ordered Hf0.5Zr0.5S2 (space group P2/m), -1% biaxial strain in the (100) plane by PBE+D3(BJ) -> unit-cell parameter a 5.764 Å, cell length b 3.586 Å, lattice constant c 6.206 Å, density 5.152 g/cm^3, mean nearest-neighbour distance 2.535 Å, min. Hf–1NN distance 2.531 Å
ordered CoGe0.25Si0.75 (space group R3), -0.5% biaxial strain in the (0001) plane by r²SCAN -> unit-cell parameter a 6.223 Å, lattice constant c 7.744 Å, density 7.532 g/cm^3, mean nearest-neighbour distance 2.306 Å, min. Co–1NN distance 2.292 Å, first-shell Co bond distance (max.) 2.756 Å
Ba2TiZrO6 (space group P4/mmm), at 1.5 GPa by PBEsol -> unit-cell parameter a 4.085 Å, lattice constant c 8.108 Å, density 6.256 g/cm^3, mean nearest-neighbour distance 2.167 Å, min. Zr–1NN distance 2.043 Å, first-shell Zr bond distance (max.) 2.115 Å
zinc silicon nitride (space group P3m1), at 10 GPa by PBE -> unit-cell parameter a 3.014 Å, lattice constant c 5.185 Å, density 4.947 g/cm^3, mean nearest-neighbour distance 1.768 Å, average of the 4 shortest interatomic distances from the Zn site 1.961 Å
ordered Mg0.5Hg0.5S (space group R3m), -1.2% biaxial strain in the (0001) plane by PBEsol -> unit-cell parameter a 4.048 Å, lattice constant c 19.99 Å, density 5.076 g/cm^3, mean nearest-neighbour distance 2.466 Å, min. S–1NN distance 2.445 Å, first-shell S bond distance (max.) 2.529 Å
ScInAl2As4 (space group P3m1), -0.75% biaxial strain in the (0001) plane by LDA -> unit-cell parameter a 4.071 Å, lattice constant c 27.42 Å, density 4.332 g/cm^3, mean nearest-neighbour distance 2.496 Å, min. As–1NN distance 2.435 Å, first-shell As bond distance (max.) 2.633 Å
LaCo5 (space group Cccm), -3.6% uniaxial strain along [010] by LDA -> unit-cell parameter a 4.999 Å, cell length b 8.131 Å, lattice constant c 7.717 Å, density 9.181 g/cm^3, mean nearest-neighbour distance 2.406 Å, min. La–1NN distance 2.640 Å [measured: unstrained LaCo5 (CaCu5 type, P6/mmm): density 7.983 g/cm³ (X-ray density)]
cubic CsPbF3 (space group Pm-3m) by PBEsol -> unit-cell parameter a 4.804 Å, density 5.949 g/cm^3, mean nearest-neighbour distance 2.601 Å, min. F–1NN distance 2.402 Å, first-shell F bond distance (max.) 2.402 Å [measured: a = 4.775 Å (diffraction), density 6 g/cm³]
Ta3V3GaGe (space group R3) by PBEsol -> unit-cell parameter a 7.022 Å, lattice constant c 8.453 Å, density 11.56 g/cm^3, mean nearest-neighbour distance 2.529 Å
Mg5ZnO6 (space group Cmmm), at 5 GPa by PBEsol -> unit-cell parameter a 4.181 Å, cell length b 12.55 Å, lattice constant c 4.181 Å, density 4.283 g/cm^3, mean nearest-neighbour distance 2.081 Å, min. Zn–1NN distance 2.090 Å
ordered Bi2Se1.5Te1.5 (space group Pm), +0.5% biaxial strain in the (001) plane by PBE+D3(BJ) -> unit-cell parameter a 11.87 Å, cell length b 4.252 Å, lattice constant c 12.15 Å, density 7.884 g/cm^3, mean nearest-neighbour distance 2.891 Å, min. Te–1NN distance 2.950 Å
IrCoGeSi (space group P21), -2% uniaxial strain along [001] by r²SCAN -> unit-cell parameter a 4.615 Å, cell length b 4.762 Å, lattice constant c 4.662 Å, density 11.41 g/cm^3, mean nearest-neighbour distance 2.327 Å, min. Si–1NN distance 2.290 Å
ordered Ni3Ga0.5Al0.5 (space group P4/mmm) by PBEsol -> unit-cell parameter a 3.523 Å, lattice constant c 7.051 Å, density 8.516 g/cm^3, mean nearest-neighbour distance 2.490 Å, min. Ni–1NN distance 2.489 Å, first-shell Ni bond distance (max.) 2.495 Å
BaZrPb2Se7 (space group Imma), at 3 GPa by PBEsol -> unit-cell parameter a 8.409 Å, cell length b 9.356 Å, lattice constant c 15.79 Å, density 6.393 g/cm^3, mean nearest-neighbour distance 2.786 Å, min. Se–1NN distance 2.694 Å
Pb2HgSe3 (space group P-3m1), at 1.5 GPa by PBE -> unit-cell parameter a 4.280 Å, lattice constant c 10.29 Å, density 8.665 g/cm^3, mean nearest-neighbour distance 2.985 Å, min. Se–1NN distance 2.913 Å, first-shell Se bond distance (max.) 3.059 Å
VNiSi (space group F-43m) by PBE -> unit-cell parameter a 5.490 Å, density 5.530 g/cm^3, mean nearest-neighbour distance 2.377 Å
ordered W0.5Mo0.5S0.75Se1.25 (space group P3m1), at 2 GPa by PBE+D3(BJ) -> unit-cell parameter a 3.209 Å, lattice constant c 24.49 Å, density 7.990 g/cm^3, mean nearest-neighbour distance 2.461 Å, min. W–1NN distance 2.408 Å, first-shell W bond distance (max.) 2.527 Å
ordered Cd0.4Zn0.6Se0.8Te0.2 (space group Imm2), +3% biaxial strain in the (001) plane by PBE -> unit-cell parameter a 4.356 Å, cell length b 4.376 Å, lattice constant c 29.07 Å, density 5.181 g/cm^3, mean nearest-neighbour distance 2.596 Å, min. Cd–1NN distance 2.684 Å
Sc3In2N5 (space group R-3m), +1.5% biaxial strain in the (0001) plane by PBEsol -> unit-cell parameter a 3.282 Å, lattice constant c 38.59 Å, density 6.012 g/cm^3, mean nearest-neighbour distance 2.272 Å, min. In–1NN distance 2.330 Å, first-shell In bond distance (max.) 2.332 Å
CaSc2ZrO6 (space group P21/c) by PBEsol -> unit-cell parameter a 8.887 Å, cell length b 5.141 Å, lattice constant c 5.507 Å, density 4.189 g/cm^3, mean nearest-neighbour distance 2.056 Å, β angle of the conventional unit cell 91.69 deg
MgNi2Ti2O8 (space group Cmce) by PBE+U -> unit-cell parameter a 6.022 Å, cell length b 11.59 Å, lattice constant c 8.361 Å
ordered InAs0.75Sb0.25 (space group Amm2), -4.5% biaxial strain in the (001) plane by PBEsol -> unit-cell parameter a 4.187 Å, cell length b 8.382 Å, lattice constant c 13.00 Å, density 5.865 g/cm^3, mean nearest-neighbour distance 2.626 Å, min. As–1NN distance 2.592 Å
cubic La2O3 (space group Ia-3), +0.8% biaxial strain in the (111) plane by r²SCAN -> unit-cell parameter a 11.41 Å, density 5.825 g/cm^3, mean nearest-neighbour distance 2.422 Å, min. La–1NN distance 2.413 Å, first-shell La bond distance (max.) 2.513 Å, out-of-plane strain normal to (111) -0.745 % [measured: unstrained La2O3 (bixbyite type, Ia-3): a = 11.38 Å; unstrained La2O3 (cubic, Ia-3): density 5.898 g/cm³]
MgGd3Ni14 (space group R3m) by PBE+U -> unit-cell parameter a 4.920 Å, lattice constant c 35.86 Å